Simulation summary

[GGA-PBEsol] C40 VSi2 in P6422: E_f = -0.58 eV atom⁻¹ [experiment: formation enthalpy = -125.52 kJ/mol (298 K)]
[HSE] Ga3AlN3P in Cm, no. 8: calculated widest band gap in the vicinity of the Fermi level = 0.968 eV, calculated energy gap between occupied and unoccupied states = 0.968 eV
[BLYP] LaRu2Si2 in I4/mmm, (100) surface, 4.2 Å film (remark: doubtful: it includes the strain energy of another functional's geometry): surface energy = 1.43 J m⁻²
[HSE06@PBE] BaCl2, (110)-oriented film, approx. thickness 10 Å, Sr instead of the outermost Ba: calculated band gap = 5.81 eV
[GGA-PBEsol] ordered HgSe0.5Te0.5 in R3m, no. 160: unit-cell parameter a = 4.480 Å, lattice parameter c = 21.94 Å
[GGA-PBE] LaAu2Si2 in I4/mmm, no. 139: unit-cell parameter a = 4.394 Å, lattice parameter c = 10.26 Å [experiment: a = 4.337, c = 10.18 Å (ThCr2Si2 type, X-ray powder diffraction)]
[PET-OMat-S (machine-learned potential)] InAlAsSb in Pmm2, no. 25, neutral Sb-on-Al antisite, supercell size: 32 atoms, reference: pure elements: formation energy = 1.48 eV
[GGA-PBEsol] NaLiMg2F6 in Amm2: Γ-point frequency of the computational cell's topmost phonon branch = 492.1 cm-1
[GGA-PBEsol] In3PAs2 in P3m1, (11-20) surface, 6.4 Å film: average nearest-neighbour interatomic distance = 2.581 Å, film thickness (nucleus to nucleus) = 4.842 Å, minimum atomic pair distance r_min = 2.515 Å
[AM05] ZrTiO4 in P21/m: calculated band gap = 3.04 eV [experiment: ZrTiO4 (alloy, Pbcn): band gap = 3.65 eV (diffuse reflectance at room temperature)]
[HSE] GeS, 2D sheet: calculated widest band gap in the vicinity of the Fermi level = 1.873 eV, calculated energy gap between occupied and unoccupied states = 1.873 eV
[GGA-PBEsol] CoCuAl in F-43m, no. 216 (remark: without LO-TO splitting): ω_max(Γ) = 317 cm-1
[GGA-PBEsol] Mn2NiZn in P4/mmm, no. 123: mean atomic volume = 12.3 Å3/atom
[PBE+D3(BJ)] RuPd4AlI2 in I4/mmm, no. 139, 2D sheet, N = 2 layers: cleavage energy Ecl = 0.50 J m⁻²
[PBE+D4] In2GaAs2Sb (11-20) surface in P3m1, no. 156, film thickness 4.3 Å: valence band maximum below the vacuum level = 5.03 eV
[GGA-PBE] WMoSTe3 in P3m1, neutral Mo-on-W antisite, 24-atom cell: calculated widest band gap in the vicinity of the Fermi level = 0.424 eV, calculated energy gap between occupied and unoccupied states = 0.424 eV
[GGA-PBE] HfTiSSe3 in Pm, no. 6, 2D sheet, 1 ML (remark: doubtful: it includes the strain energy of another functional's geometry): E_f = -1.30 eV atom⁻¹
[revPBE] rock-salt ScN (110) surface in Fm-3m, no. 225, film thickness 9.5 Å: conduction band minimum below the vacuum level = 2.38 eV
[r²SCAN] anatase HfO2 in I41/amd, no. 141, neutral O self-interstitial, calculated in a cell of 30 atoms: largest host-atom relaxation distance = 0.729 Å
[HSE] AgBiS2 in R-3m, (11-20) surface, 8.3 Å film: calculated band gap = 2.48 eV [experiment: bulk AgBiS2 (phase not stated): band gap = 0.9 eV (reflectivity)]
[MACE-MPA-0 (machine-learned potential)] Zn4SnSiO8 in F-43m, no. 216, P-for-O substitution (1-fold site), on 1 of 32 sublattice sites: substitution energy E_sub = 4.85 eV
[GGA-PBE] orthorhombic TiPd martensite (100) surface, film thickness 11.5 Å: average nearest-neighbour interatomic distance = 2.690 Å, film thickness (nucleus to nucleus) = 9.113 Å, minimum atomic pair distance r_min = 2.658 Å
[GGA-PBEsol] GaAlO3 in P-1, no. 2, Cd-for-Al substitution, on 1 of 6 sublattice sites: M_tot per cell = 1 μB, largest on-site spin moment = 0.113 μB
[GGA-PBE] LaYO3 in P3m1, (11-20) surface, 5.7 Å film: surface energy = 1.13 J m⁻²
[r²SCANh] Bi2Sb2STe5 in P-1, no. 2: calculated widest band gap in the vicinity of the Fermi level = 0.489 eV, calculated energy gap between occupied and unoccupied states = 0.489 eV
[GGA-PBEsol] ordered Ta0.8Nb0.2N in Amm2, no. 38: mean density of states in a window of roughly ±0.4 eV centred on EF = 0.072 states/eV per atom
[SevenNet-l3i5 (machine-learned potential)] β-Sn3N4: mean atomic volume = 17.4 Å3/atom
[r²SCAN] KYS2 (11-20) surface in R-3m, no. 166, film thickness 8.1 Å: surface energy = 0.74 J m⁻²
[PBE+rVV10L] In4Ga2P3Sb2As in Cm, no. 8 (remark: doubtful: it includes the strain energy of another functional's geometry): E_f = -0.15 eV atom⁻¹
[PBEsol+D3(BJ)] defect chalcopyrite CdAl2Te4: E_f = -0.32 eV atom⁻¹
[HSEsol] Si (001) surface, hydrogen-terminated film, 9.6 Å thick: valence band maximum below the vacuum level = 5.55 eV
[SCAN] TlGaSSe, neutral S-on-Se antisite in a sheet, 36-atom cell (remark: doubtful): valence band maximum below the vacuum level = 5.50 eV